Computed values

monoclinic CdZn₃Se₂Te₂ (Pm), -3.6% (010) biaxial strain by SOGGA -> calculated lowest direct bandgap 0.533 eV
monoclinic MgCd₂HgS₄ (Pm), +2.4% [001] uniaxial strain, lateral dimensions fixed by GGA-PBEsol (remark: doubtful) -> ε(0) 10.9
trigonal K₂SnCl₆ (P3̄m1) by GGA-PBEsol -> direction-averaged optical dielectric constant 2.879, static refractive index n(0) averaged over directions 1.697 [experiment: K2SnCl6 (Fm-3m): refractive index = 1.653 (powder, at 589 nm, grain immersion in white light)]
tetragonal Ga₃B₄P₇ (I4̄m2), -2% (100) biaxial strain by MACE-MPA-0 (machine-learned potential) -> V/N 14.5 Å3/atom
rhombohedral MgCN₂ (R3̄m), +1% (0001) biaxial strain by r²SCAN -> V/N 11.0 Å3/atom
rhombohedral LaZnAuAg (R3m) by GGA-PBEsol -> directionally averaged resistivity–mean free path product 11.59 10⁻¹⁶ Ω m², product of resistivity and electron mean free path in the ab plane 9.188 10⁻¹⁶ Ω m², bulk resistivity × MFP, c direction 24.33 10⁻¹⁶ Ω m², isotropic Poisson ratio (VRH) 0.386, isotropic aggregate V_P 3.244 km s⁻¹, S-wave velocity of the polycrystalline material 1.397 km s⁻¹
orthorhombic Ti₄Ru₃Al (Pmmm) by HSE06 -> density of states N(E) averaged over approximately E_F ± 0.2 eV 0.340 states/eV per atom
orthorhombic Sr₂CdS₃ (Immm) by r²SCAN -> formation enthalpy -1.86 eV/atom
CuHg2AlS4 (I-4) by rev-vdW-DF2 (remark: doubtful: the result may have an error that comes from the set-up or the analysis) -> elastic constant C44 -73.30 GPa
RuCu2Al3 (P-3m1) by mBEEF -> V/N 12.9 Å3/atom
trigonal Ti₂VC₂Si (P3m1) by PET-MAD-S 1.6 (machine-learned potential) -> formation enthalpy -0.84 eV/atom
HfNbIr4Zn2 (P4/mmm) by GGA-PBEsol -> elastic constant C33 303.8 GPa, elastic constant C44 121.8 GPa, isotropic Poisson ratio (VRH) 0.342, isotropic aggregate V_P 4.727 km s⁻¹, S-wave velocity of the polycrystalline material 2.317 km s⁻¹, elastic-constant Debye temperature T_D 314.5 K
Sn2PbSiO8 (Imm2), on the lattice of Sn2GeSiO8 by evGW0@r²SCAN -> calculated lowest direct bandgap 3.414 eV
rhombohedral NaInSe₂ (R3m) by GGA-PBEsol -> formation enthalpy -0.78 eV/atom
In2Ga2PAs3 (P3m1), at 2 GPa by PET-MAD-S 1.6 (machine-learned potential) -> lowest Γ-point phonon frequency excluding acoustic modes (imaginary reported as negative) 39.19 cm^-1
CsRbSr2As2 (P4mm) by vdW-DF3-opt1 -> formation enthalpy -0.89 eV/atom
orthorhombic Sr₃ZnO₄ (Cmmm) by LDA -> m_e* 0.30 mₑ
trigonal KGeSb (P3m1) by r²SCAN -> density 4.051 g/cm3, nearest-neighbor distance averaged over all atoms 2.953 Å, lattice parameter a 4.161 Å, unit-cell edge length c 6.383 Å, ⟨d⟩ from the K site to its 6 NNs 3.497 Å
hexagonal MgSn₅ (P6̄2m), +2.25% [0001] uniaxial strain, lateral dimensions fixed by GGA-PBEsol (remark: doubtful) -> strain energy 3.375 meV per atom
hexagonal NbCuAg (P6₃/mmc) by r²SCAN -> density of states N(E) averaged over approximately E_F ± 0.4 eV 0.337 states/eV per atom, largest normal-mode wavenumber at the simulation cell's Brillouin-zone center 238.2 cm^-1, ΔE_mix vs. P6/mmm NbCu₂ and P6/mmm NbAg₂ 37.30 meV per atom
monoclinic Nb₂CSe₂ (C2/m) by rVV10 -> density of states N(E) averaged over approximately E_F ± 0.4 eV 0.266 states/eV per atom
orthorhombic Sr₂MnO₃ (Immm) by r²SCAN -> density of states N(E) averaged over approximately E_F ± 0.2 eV 0.104 states/eV per atom, spin polarization ratio near the Fermi energy 8.01 %, maximum spin magnetic moment on a single atom 3.203 μB
cubic Ca₄Po₃Te (Pm3̄m), +2.4% (001) biaxial strain by r²SCAN -> lowest Γ-point phonon frequency excluding acoustic modes (imaginary reported as negative) 42.39 cm^-1, direction-averaged optical dielectric constant 6.442, static refractive index n(0) averaged over directions 2.538
orthorhombic Ta₇Cr (Cmmm) by MS1 -> V/N 16.9 Å3/atom